DFT results

| formula | symmetry | measured | method | remark | enthalpy of formation [eV atom⁻¹] |
|---|---|---|---|---|---|
| CoRhAl | P3m1 | - | HSE06 | doubtful | -0.3 |
| CoAl | P2₁3 | CoAl (Pm-3m): formation enthalpy -110 kJ/mol (thermochemical measurement) | WC | - | -0.4 |
| GeSi₈C₃ | P3m1 | - | PET-OMAD-S (machine-learned potential) | - | 0.3 |
| HgZnSeTe | Cc | - | r2SCAN | - | -0.4 |
| Mg₂Cd₅S₅Se₂ | R3m | - | BEEF-vdW | doubtful: it includes the strain energy of another functional's geometry | -0.8 |
| HfIrCuIn | F-43m | - | r2SCAN | - | -0.5 |
| TiRu₄Al₃ | P4/mmm | - | PBEsol | - | -0.7 |
| Ni₂PdSn₂ | P3m1 | - | r2SCAN | - | -0.3 |